We ran vdW-DF-cx on monoclinic SbSe2 [C2/m, No. 12] and found that its volume is 26.2 Å³ per atom.
We ran r²SCAN on orthorhombic ThSi [Cmcm, No. 63] (no spin) and found that its volume is 24.4 Å³ per atom. As measured, ThSi (Pnma) has a volume of 24.08 Å³/atom (diffraction).
When V2AlC MAX phase [P63/mmc] is calculated with MS2, the volume is 11.8 Å³ per atom.
We ran r²SCAN on rhombohedral Ba3In(BO3)3 [R-3, No. 148] and found that its volume is 13.8 Å³ per atom.